{"compound": "C3H9ClSi", "space_group": "P21/m", "method": "HSE06+D3", "electron effective mass [m₀]": 0.55}
{"compound": "Au6LiMn", "space_group": "C2/m", "system": "cell parameters taken from MnAu6Zn", "method": "PBEsol", "electronic DOS in a window of about ±0.2 eV centered on the Fermi energy [states/eV per atom]": 0.353, "spin polarization near EF [%]": -22.81, "highest spin magnetic moment among all atomic sites [μB]": 4.040}
{"compound": "NaLiZnSe2", "space_group": "P3m1", "method": "TASK", "electron effective mass [m₀]": 0.22}
{"compound": "BaMnSb", "space_group": "P4/nmm", "method": "HSE06", "remark": "not the ground state", "electronic DOS in a window of about ±0.2 eV centered on the Fermi energy [states/eV per atom]": 0.243, "spin polarization near EF [%]": -76.08, "highest spin magnetic moment among all atomic sites [μB]": 4.180}
{"compound": "CuNi3Sn3", "space_group": "Cm", "system": "cell parameters taken from AuNi3Sn3", "method": "HISS", "electronic DOS in a window of about ±0.2 eV centered on the Fermi energy [states/eV per atom]": 0.323}
{"compound": "CuLa2N3", "space_group": "Immm", "method": "optB88-vdW", "electronic DOS in a window of about ±0.2 eV centered on the Fermi energy [states/eV per atom]": 0.743, "highest spin magnetic moment among all atomic sites [μB]": 0.000}
{"compound": "AlGeHf", "space_group": "Cmcm", "method": "rMS-RPBEl", "E_form [eV atom⁻¹]": -0.5}
{"compound": "Ga3Lu", "space_group": "I4/mmm", "method": "r2SCAN", "mean atomic volume [Å^3/atom]": 19, "measured": "Ga3Lu (Pm-3m): volume = 18.11 Å³/atom (diffraction)"}
{"compound": "Hf4Fe3Pt", "space_group": "Pmmm", "method": "LDA", "remark": "doubtful: it includes the strain energy of another functional's geometry", "E_form [eV atom⁻¹]": -0.5}
{"compound": "FeNi6Pd", "space_group": "P4/mmm", "method": "LDA", "calculated energy gap [eV]": 0.0}
{"compound": "HfO8Ti3", "space_group": "C2/m", "method": "PET-OMat-S (machine-learned potential)", "mean atomic volume [Å^3/atom]": 11}
{"compound": "Cd3ZnS3Te", "space_group": "P3m1", "method": "HSE06", "calculated energy gap [eV]": 0.6}
{"compound": "Mn3FeCo2", "space_group": "P4/mmm", "method": "MACE-MPA-0 (machine-learned potential)", "modulus of rigidity (Hill average) [GPa]": 93.26, "Young's modulus (Voigt–Reuss–Hill average) [GPa]": 231.8, "elastic stiffness coefficient c11 [GPa]": 217.5, "elastic stiffness coefficient c12 [GPa]": 108.2, "elastic stiffness coefficient c13 [GPa]": 119.6, "elastic stiffness coefficient c33 [GPa]": 223.3}
{"compound": "Sn3Ge3Si2", "space_group": "R3m", "method": "revTPSS", "remark": "doubtful: it includes the strain energy of another functional's geometry", "E_form [eV atom⁻¹]": 0.1}
{"compound": "FeGa2Ir3", "space_group": "P4/mmm", "system": "biaxially strained by +2% in the (110) plane", "method": "HLE17", "electronic DOS in a window of about ±0.2 eV centered on the Fermi energy [states/eV per atom]": 0.360, "spin polarization near EF [%]": -45.59, "highest spin magnetic moment among all atomic sites [μB]": 3.255}
{"compound": "AlBiO6Ti2", "space_group": "I4mm", "method": "PET-OMat-S (machine-learned potential)", "mean atomic volume [Å^3/atom]": 14}